Calculated properties

Q: What does SOGGA give for Ti6ZrMoC4 [R3m]?
A: The volume is 13.2 Å³ per atom.

Task: estimate the optB88-vdW result for SrRu2GeP [#107].
Answer: density of states within about 0.2 eV of the Fermi level 0.495 states/eV per atom

Q: What does WC give for La2GaAl2Ge [P-6m2] (+0.5% biaxial strain in the (0001) plane)?
A: The density of states within about 0.2 eV of the Fermi level is 0.446 states/eV per atom, the energy relative to the unstrained cell is 0.608 meV/atom and the mean in-plane stress, positive in tension is 0.851 GPa.

Task: estimate the GGA-PBEsol result for InGaB2N4 [#121] (biaxially strained by -0.8% in the (110) plane).
Answer: volume 9.0 Å³ per atom

Task: estimate the GGA-PBEsol result for Cu4SnGeS6 [#8] (biaxially strained by +3% in the (100) plane).
Answer: volume 19.4 Å³ per atom

Task: estimate the GGA-PBEsol result for Cd2Zn5Te7 [R3m].
Answer: elastic constant C13 28.38 GPa, elastic constant C33 90.31 GPa, elastic constant C44 16.79 GPa, Poisson's ratio (Hill average) 0.313, longitudinal speed of sound in a polycrystal 3.561 km/s and transverse speed of sound in a polycrystal 1.859 km/s

Q: What does r²SCAN give for CaFe2Si2 [#139] (-1% axial strain in the [100] direction)?
A: The volume is 15.6 Å³ per atom.

Q: What does HSE give for La2PtAgZn4 [#38]?
A: The volume is 20.7 Å³ per atom.

Task: estimate the r²SCAN result for NiPtAg2O4 [#10] (-1.5% axial strain in the [010] direction).
Answer: lowest optical phonon at the zone centre (negative if imaginary) 11.63 cm⁻¹

Q: What does LDA give for cubic ZrPt3 (biaxially strained by -1.5% in the (001) plane) (remark: without LO-TO splitting)?
A: The top optical phonon is 202 cm⁻¹.

Task: estimate the r²SCAN result for BaSr2CaTe4 [P2/m] (+1% biaxial strain in the (100) plane).
Answer: longest distance from Te to its first shell of neighbours 3.438 Å and strain normal to the (100) plane -0.883 %

Q: What does MACE-MPA-0 (machine-learned potential) give for NaSr2O6I [#225]?
A: The highest zone-centre vibration of the computed cell is 708.9 cm⁻¹.

Q: What does HSE give for La2ScIn3Te6 [#8]?
A: The volume is 35.9 Å³ per atom.

Task: estimate the GGA-PBEsol result for Zn5Se4Te [#119] (biaxially strained by +2% in the (100) plane).
Answer: energy relative to the unstrained cell 6.607 meV/atom and mean in-plane stress, positive in tension 2.227 GPa

Q: What does HSE give for CuGa3P2Te2 [#115]?
A: The computed band gap is 1.20 eV.

Task: estimate the GGA-PBEsol result for Mg4Pd3AuAl2 [#5].
Answer: longitudinal speed of sound in a polycrystal 4.738 km/s, transverse speed of sound in a polycrystal 2.445 km/s and elastic Debye temperature 313.7 K

Task: estimate the HSE result for CdZn3S3Se [P3m1].
Answer: computed smallest direct gap 2.489 eV

Q: What does LDA give for Mo2RuNi [P4/mmm]?
A: The density of states within about 0.2 eV of the Fermi level is 0.647 states/eV per atom and the mean Fermi velocity is 4.995 10⁵ m/s.

Q: What does B3LYP give for MoVTe4 [#187] (-4.5% axial strain in the [1-100] direction) (remark: doubtful)?
A: The computed band gap is 1.07 eV.

Task: estimate the SevenNet-0 (machine-learned potential) result for HfPt5Al4 [P4/mmm] (remark: doubtful: the cell is unstable against strain in DFT).
Answer: elastic constant C11 168.2 GPa, elastic constant C12 170.3 GPa, elastic constant C13 174.2 GPa, elastic constant C33 193.7 GPa and elastic constant C44 9.56 GPa

Q: What does PET-OMat-S (machine-learned potential) give for CuHg2GaTe2S2 [C2]?
A: The transverse speed of sound in a polycrystal is 1.720 km/s and the elastic Debye temperature is 190.4 K.

Q: What does GGA-PBEsol give for SrSnSO6 [#149] (remark: doubtful)?
A: The hole mass (harmonic mean over directions) is 4.296 m_e.

Q: What does HSEsol give for Hf2CTe [R-3m]?
A: The computed band gap is 0.00 eV.

Task: estimate the HSE result for ReGe [P213] (on the lattice of ReSi).
Answer: computed band gap 0.00 eV

Task: estimate the r²SCAN result for Li6YLuAs4 [C2/m] (+1% biaxial strain in the (100) plane) (remark: without LO-TO splitting).
Answer: top optical phonon 457 cm⁻¹

Task: estimate the HSE result for KNa2TlBr3Cl [Pm].
Answer: highest zone-centre vibration of the computed cell 165.0 cm⁻¹ and energy of mixing from KNa2TlCl4 and KNa2TlBr4 in the P2/m structure 3.992 meV/atom

Task: estimate the HISS result for Fe3PdB2 [#42].
Answer: net moment 1.40 μB per atom

Q: What does GGA-PBEsol give for Sc2AlN3 [#71]?
A: The volume is 10.3 Å³ per atom.

Task: estimate the WC result for RuPtCoNi5 [#123].
Answer: net moment 0.55 μB per atom

Task: estimate the r²SCAN result for LiLuPdSn [#216] (remark: without LO-TO splitting).
Answer: top optical phonon 342 cm⁻¹

Q: What does HSE give for Ga2PSb [#160] (biaxially strained by -2.4% in the (0001) plane)?
A: The computed band gap is 0.35 eV.

In experiments on SiC (P63mc), the volume is 10.36 Å³/atom (6-layer polytype, diffraction).
Task: estimate the r²SCAN result for moissanite-6H (silicon carbide).
Answer: volume 10.3 Å³ per atom